[PW91] cubic CeMg (Pm-3m, cubic), +2.4% [001] uniaxial strain: calculated band-gap energy = 0.0 eV; vs lab value: unstrained CeMg (CsCl type, Pm-3m): band gap 0 eV (a metal, no gap)
[HSE06@PBE] Bi2Sb4Se6Te3, two-dimensional (2D) nanosheet, in-plane εxx = εyy = +1.2%: calculated band-gap energy = 1.1 eV
[mBJ] rhombohedral ordered Ga0.2Al0.8As (R3m, rhombohedral): calculated band-gap energy = 2.1 eV
[DFT (r2SCAN)] tetragonal BaSr2Ti3O9 (P4/mmm, tetragonal): calculated band-gap energy = 2.2 eV
[DFT (r2SCAN)] hexagonal NbP (P-6m2, hexagonal), -2.25% biaxial strain in (10-10), no Poisson relaxation: calculated band-gap energy = 0.0 eV; vs lab value: unstrained NbP (I41md): band gap 0 eV (a metal, no gap)
[r²SCAN+D3(BJ)] InBNAs (P-6m2): calculated band-gap energy = 0.0 eV
[mBJ] monoclinic AlBP2 (Pm, monoclinic), +0.5% [001] uniaxial strain: calculated band-gap energy = 1.4 eV
[HSE06@PBE] GeSnO4 (Pmn21): calculated band-gap energy = 2.8 eV
[DFT-PBE] Zn2InAl3O8 (Cm), +1% uniaxial strain along [100]: calculated band-gap energy = 2.1 eV
[WC] zinc-blende CuF: calculated band-gap energy = 0.0 eV
[HSE06@PBE] AgTaO3 (Pm-3m): calculated band-gap energy = 3.4 eV
[DFT (LDA)] Al4Nb3C6 (R-3m): calculated band-gap energy = 0.0 eV
[PBE0@PBE] Na4PbO4 (P-1), on the lattice of Na4SnO4: calculated band-gap energy = 3.6 eV
[hybrid DFT (HSE06)] cubic BAs, +3.38% shear, axes [110] and [001]: calculated band-gap energy = 1.7 eV; vs lab value: unstrained BAs (zincblende, F-43m): band gap 1.82 eV
[HSEsol] trigonal ordered HgS0.5Se0.5 (P3m1, trigonal), +1.5% [0001] uniaxial strain: calculated band-gap energy = 0.0 eV
[DFT-PBE] HfWN2 (P-6m2), +2.4% biaxial strain in the (0001) plane, other dimensions held: calculated band-gap energy = 0.0 eV
[HSE06@PBE] tetragonal NaLaZr2O6 (P4/mmm, tetragonal), under 2 GPa: calculated band-gap energy = 5.0 eV
[PBEsol+U] orthorhombic TlNbO3 (Pbcm, orthorhombic): calculated band-gap energy = 2.9 eV
[HSE03] rhombohedral ordered CdS0.5Se0.5 (R3m, rhombohedral): calculated band-gap energy = 1.5 eV
[HSE06@PBE] MgZnSn2O6 (R3): calculated band-gap energy = 3.8 eV
[DFT-PBE] hexagonal ordered Sn0.5Si0.5C (P63mc, hexagonal), -1.5% [0001] uniaxial strain: calculated band-gap energy = 1.2 eV
[SCAN] monoclinic FeWSn2 (P21, monoclinic): calculated band-gap energy = 0.0 eV
[DFT (r2SCAN)] LaMnO3 (Pm-3m), at 12 GPa: calculated band-gap energy = 0.0 eV; vs lab value: LaMnO3 (orthorhombic perovskite, Pnma) at ambient pressure: band gap 1.3 eV
[HSE06@PBE] triclinic InGa3Al2P2As4 (P1, triclinic), +2% [100] uniaxial strain: calculated band-gap energy = 1.7 eV